First-principles data

Measurements on Cr2SiO4 (Fddd) find a = 5.7, b = 9.585, c = 11.165 Å (diffraction, on the paper's own axes). When Cr2SiO4 in Fddd, orthorhombic is calculated with BLYP, the lattice parameter a is 5.811 Å, the lattice parameter b is 10.403 Å and the unit cell dimension c is 11.014 Å. As measured, CdGa2S4 (I-4) has a smallest direct gap of 3.25 eV (thiogallate, 300 K, forbidden transition, optical). We ran G₀W₀@r2SCAN on cadmium thiogallate (CdGa2S4) (r²SCAN-relaxed geometry) and found that its calculated smallest direct gap is 3.74 eV.